Simulation summary

Nd8BiO4(AsO4)7 (P1) by r2SCAN => cell volume per atom 13.6 A^3/atom
Sn3Ge20 (Pm-3n) by r2SCAN+rVV10 => cell volume per atom 27.3 A^3/atom
Be2GaPN4 (I-4) by HSE06 => cell volume per atom 8.5 A^3/atom
Sc15VRu8OsPt7 (Cm) by r2SCAN => cell volume per atom 16.6 A^3/atom
copper(I) perrhenate (Fd-3m) by r2SCAN+U => cell volume per atom 13.7 A^3/atom
L-antimony(III) oxyfluoride (Pnma) by rev-vdW-DF2 => cell volume per atom 16.8 A^3/atom; vs observed: volume 16.62 Å³/atom (diffraction)
Ni2ZnGaGe2 (R3m) by PBEsol => cell volume per atom 14.6 A^3/atom
YHfAu6 (P21/m) by r2SCAN => cell volume per atom 18.9 A^3/atom